{"formula": "Fe5Ge", "sg": "P-3m1", "case": "(11-20) surface, slab: large", "xc": "RPBE", "DFT (RPBE) adsorption energy for H* [eV]": -0.608}
{"formula": "CuIn₃₁Sn₁₆Se₁₆(101) surface", "sg": "No. 3", "xc": "r²SCAN+rVV10", "surface energy σ [J m⁻²]": 0.5}
{"formula": "FeMoO4Cl", "sg": "P4/nmm", "xc": "r²SCAN+U+rVV10", "rigidity modulus [GPa]": 19, "Young's modulus (Y) [GPa]": 50}
{"formula": "WCoB(210) surface", "sg": "No. 62", "case": "slab: large", "xc": "DFT (r2SCAN)", "E_ads(N) from r2SCAN [eV]": -1.40}
{"formula": "orthorhombic Sr2Si", "sg": "Pnma", "xc": "DFT (r2SCAN)", "magnetic moment [μB/atom]": 0.0}
{"formula": "Bi₃SbTe₆", "sg": "No. 11", "xc": "r²SCAN+rVV10", "density [g/cc]": 7.04, "energy relative to the most stable decomposition products [meV per atom]": 43, "E_coh per atom [eV/atom]": 2.71}
{"formula": "Mn3Al5", "sg": "I4/mmm", "xc": "DFT (r2SCAN)", "minimum site-exchange energy of two unlike atoms [eV]": 0.20}
{"formula": "Al2VO4", "sg": "Imma", "xc": "r²SCAN+U", "density [g/cc]": 4.17, "energy relative to the most stable decomposition products [meV per atom]": 60}
{"formula": "GeSiSe₃", "sg": "No. 14", "xc": "vdW-DF3-opt2", "magnetic moment [μB/atom]": 0.0}
{"formula": "Na₂ZnRhO₄", "sg": "No. 10", "xc": "hybrid DFT (HSE06)", "computed smallest direct gap [eV]": 1.02, "density [g/cc]": 5.36, "energy relative to the most stable decomposition products [meV per atom]": 14}
{"formula": "ScPtAl", "sg": "No. 62", "xc": "DFT (r2SCAN)", "degree of elongation of the equilibrium particle shape": 1.02, "flatness of the crystal's equilibrium form": 1.132, "dominant facet family's share of the equilibrium crystal shape (ECS) area [%]": 23, "weighted surface energy of the Wulff shape [J m⁻²]": 1.63, "formation energy of a 5 nm nanoparticle [eV/atom]": -1.011, "Wulff crystal sphericity": 0.96}
{"formula": "Cs3As5O9", "sg": "P31m", "xc": "hybrid DFT (HSE06)", "computed smallest direct gap [eV]": 4.50, "computed electronic band gap Eg with SOC included [eV]": 4.42}
{"formula": "BiSc₃O₆", "sg": "No. 148", "xc": "DFT (r2SCAN)", "bulk modulus K [GPa]": 158}
{"formula": "Ag₃InF₆(011) surface", "sg": "No. 14", "xc": "DFT (r2SCAN)", "surface energy σ [J m⁻²]": 0.4}
{"formula": "sulvanite Cu₃NbTe₄", "xc": "hybrid DFT (HSE06)", "computed smallest direct gap [eV]": 2.03, "computed electronic band gap Eg with SOC included [eV]": 1.46}
{"formula": "geikielite (MgTiO3)", "sg": "R-3", "xc": "r²SCAN+rVV10", "bulk modulus K [GPa]": 183, "measured": "bulk modulus = 161 GPa (single crystal, high-pressure single-crystal X-ray diffraction)"}
{"formula": "CaAgF₄(110) surface", "sg": "No. 140", "xc": "DFT (r2SCAN)", "remark": "may be polar", "surface energy σ [J m⁻²]": 0.7}
{"formula": "PtGa(112) surface", "sg": "No. 123", "xc": "DFT (r2SCAN)", "remark": "perhaps lowered by a distortion", "surface energy σ [J m⁻²]": 0.5}
{"formula": "monoclinic RbTaO₃(001) surface", "sg": "No. 12", "xc": "DFT (r2SCAN)", "remark": "may be polar", "surface energy σ [J m⁻²]": 1.0}
{"formula": "rock salt YbO", "xc": "r²SCAN+rVV10", "density [g/cc]": 11.74, "energy relative to the most stable decomposition products [meV per atom]": -169, "E_coh per atom [eV/atom]": 5.81}
{"formula": "CaRhBi2", "sg": "P4/nmm", "xc": "r²SCAN+rVV10", "rigidity modulus [GPa]": 27, "Young's modulus (Y) [GPa]": 68}
{"formula": "Mg₂Co₅B₄(010) surface", "sg": "No. 55", "case": "slab: large", "xc": "RPBE", "DFT (RPBE) adsorption energy for H* [eV]": -0.49, "DFT (RPBE) adsorption energy for S* [eV]": -1.785, "ΔE_H* − ΔE_S* (RPBE) [eV]": 1.30}
{"formula": "IrVO5", "sg": "C2/c", "case": "(110) surface", "xc": "DFT (r2SCAN)", "surface energy σ [J m⁻²]": 0.9}
{"formula": "Hf2GeSi3", "sg": "C2221", "xc": "DFT (r2SCAN)", "average formation energy E_f for a vacancy set [eV]": 2.33}